First-principles data

Task: estimate the DFT (PBEsol) result for HfTi3O8 [C222].
Answer: lattice parameter a 5.397 Å, b-axis lattice constant 9.841 Å, lattice parameter c 5.403 Å, calculated density 5.209 g/cc, average nearest-neighbor distance 1.937 Å and mean Ti–neighbor distance (6 nearest neighbors) 1.959 Å

Q: What does DFT (PBEsol) give for the (11-20) surface plane of Fe<sub>3</sub>Co<sub>2</sub>Ni [P-3m1, trigonal] (8.0 Å film)?
A: The magnetic moment is 2.14 μB/atom.

Task: estimate the HSE06@PBE result for the (010) surface plane of SnSi<sub>5</sub> [Imm2, orthorhombic] (17.8 Å film, hydrogen-capped).
Answer: calculated band gap E<sub>g</sub> 1.13 eV

Q: What does DFT (PBEsol) give for a neutral Cs-on-Tl antisite in CsTlClI [P4mm] (32-atom cell, from the pure elements)?
A: The E<sub>form</sub> is -1.77 eV.

Task: estimate the DFT-LDA result for a free-standing 2D crystal of MnSb<sub>2</sub>F<sub>12</sub> [P-1, triclinic] (1 layer).
Answer: electron affinity 6.63 eV

Task: estimate the r2SCAN meta-GGA result for the (10-10) surface of Mg2Sc [P63/mmc] (5.5 Å film).
Answer: E<sub>surf</sub> 0.91 J m⁻²

As measured, CaFBr (P4/nmm) has a = 3.883, c = 8.05 Å.
Task: estimate the DFT (PBEsol) result for matlockite-type CaFBr.
Answer: lattice parameter a 3.828 Å and lattice parameter c 8.155 Å

Q: What does DFT (PBEsol) give for the (001) surface plane of rock-salt ScN [Fm-3m, cubic] (17.9 Å film)?
A: The workfunction is 3.60 eV.